DFT results

With GGA-PBEsol, we obtain for the (110) surface of NaScHgCd (P4mm) (7.4 Å film) a work function of 3.34 eV.
With DFT-LDA, we obtain for the (11$\bar{2}$0) face of TiAl (P$\bar{6}$m2, no. 187) (t$_{film}$ = 5.8 Å) a work function of 3.68 eV.
Calculations on a nanosheet of 1T-PtSe$_2$ (number of layers: 4) with DFT-LDA (remark: doubtful) yield a work function of 4.98 eV.
With GGA-PBE, we obtain for the (001) face of MnTe$_2$ (Pa$\bar{3}$, no. 205) (t$_{film}$ = 13.4 Å) a work function of 4.64 eV.
Calculations on a sheet of HfVSe4 (C2/m) (1 layer) with rSCAN yield a work function of 5.75 eV.
With WC, we obtain for the (111) surface of Fe (Fm-3m) (5.9 Å film) (remark: doubtful) a work function of 5.30 eV. In the lab, Fe (Im-3m) shows a work function of 4.81 eV ((111) face).
Calculations on the (11$\bar{2}$0) face of HfZr (P$\bar{6}$m2, no. 187) (t$_{film}$ = 7.9 Å) with GGA-PBEsol yield a work function of 3.19 eV.
With GGA-PBE, we obtain for a film with its surfaces parallel to the (001) planes of AuGa (~10 Å thick, outermost Ga replaced by Sn) (remark: doubtful) a work function of 4.18 eV.